{"formula": "PdTa2Ge2", "sg": "C2/m", "xc": "MACE-MPA-0 (machine-learned potential)", "volume [Å³/atom]": 16.3}
{"formula": "Mg₄Hg₂STe₅", "sg": "P3m1, no. 156", "xc": "HSE", "theoretical band gap [eV]": 0.00}
{"formula": "CaSb₂O₄", "sg": "I4/mmm, no. 139", "xc": "DSH", "theoretical band gap [eV]": 2.60}
{"formula": "C6H3Cl2NO2", "sg": "P21/m", "case": "at 4 GPa", "xc": "PET-OMat-S+D3(BJ) (machine-learned potential)", "remark": "without LO-TO splitting", "highest zone-center phonon [cm-1]": 3202}
{"formula": "BiNbO₄ (bismuth orthoniobate)", "sg": "C2/c, no. 15", "case": "(010) biaxial strain, ε = +0.75%", "xc": "r²SCAN", "volume [Å³/atom]": 13.3, "expt.": "unstrained BiNbO4 (P-1): volume = 13.55 Å³/atom (diffraction)"}
{"formula": "CoNi2Cu3Al6", "sg": "Pm", "case": "+4.5% biaxial strain in the (001) plane", "xc": "HSE", "density of states within about 0.4 eV of the Fermi level [states/eV per atom]": 0.199, "spin polarisation near the Fermi level [%]": -7.99, "largest spin moment on one atom [μB]": 1.406}
{"formula": "cubic strontium titanium trioxide", "sg": "Pm3̄m, no. 221", "case": "sheared by +3% between the [001] and [110] axes", "xc": "PET-OMAD-S+D3(BJ) (machine-learned potential)", "energy relative to the unstrained cell [meV/atom]": 3.759, "shear stress [GPa]": 3.474}
{"formula": "Cd₅HgS₃Te₃", "sg": "Cm, no. 8", "xc": "HSE", "formation energy [eV/atom]": -0.56}